Simulation summary

CrGa (Cmcm); r2SCAN+SOC; net magnetic moment μ 0.57 μB/atom
Zr3Se5Te (P3m1); HSE06+D3(BJ); calculated E_gap 0.00 eV
Cs2MgPbS4 (I-42m); optB86b-vdW; calculated E_gap 1.35 eV
Ru2PtGa4 (I4/mmm); PBEsol; lowest zone-center optical phonon frequency (negative if imaginary) 34.52 1/cm
SrAg5 (F-43m), at 1.5 GPa; HISS; D(E) averaged from about 0.2 eV below to about 0.2 eV above EF 0.391 states/eV per atom
CuPbAsO4 (P-1); EV93; calculated minimum vertical band gap 2.262 eV
zincblende boron nitride; LAK; cell volume per atom 6.0 Å^3/atom [experimental value: volume = 5.91 Å³/atom (diffraction)]
Ta5Pd2 (I4/mmm); r2SCAN (remark: without LO-TO splitting); ω_max(Γ) 188 1/cm
ordered YHfGe0.5Si0.5 (P4mm); PET-OMat-S (machine-learned potential); ΔHf -0.65 eV per atom
Zr4SnPN2 (P-6m2); HSE06; C33 304.5 GPa; C44 121.5 GPa; Poisson's ratio (Hill) 0.263; longitudinal acoustic velocity (polycrystalline average) 6.483 km/s; polycrystalline shear wave velocity 3.676 km/s; Debye temperature ΘD from the average sound velocity 482.2 K
Mg3ZnSe4 (Cm); r2SCAN+D3(BJ); harmonic average of the effective mass of holes over crystal directions 0.517 m_0
Ba2Au2SnSbGe4 (Amm2); r2SCAN; crystal density 7.962 g/cc; mean nearest-neighbour distance 2.852 Å; lattice parameter along the a axis 6.908 Å; cell parameter along the b axis 6.887 Å; c 10.52 Å; average nearest-neighbor distance at the 5-coordinate Au site 2.669 Å